First-principles data

formula, space group, system, functional, result, observed
NaIn3As2Se2, P-4m2, on the lattice of CuIn3As2Se2, DFT (r2SCAN), hole conductivity effective mass (directional harmonic mean) 0.290 m_0, -
C26H16O2, P21/c, at 1.5 GPa, HSE06+D3, a-axis length 17.20 Å; lattice parameter b 7.091 Å; c lattice constant 6.502 Å; mass per unit volume 1.527 g/cc; mean distance to the closest neighbouring atom 1.162 Å; shortest bond length from H to its first coordination sphere 1.076 Å, "C26H16O2 (P21/c): a = 17.914, b = 7.661, c = 6.658 Å (single crystal, 296 K, single-crystal X-ray diffraction, on the paper's own axes)"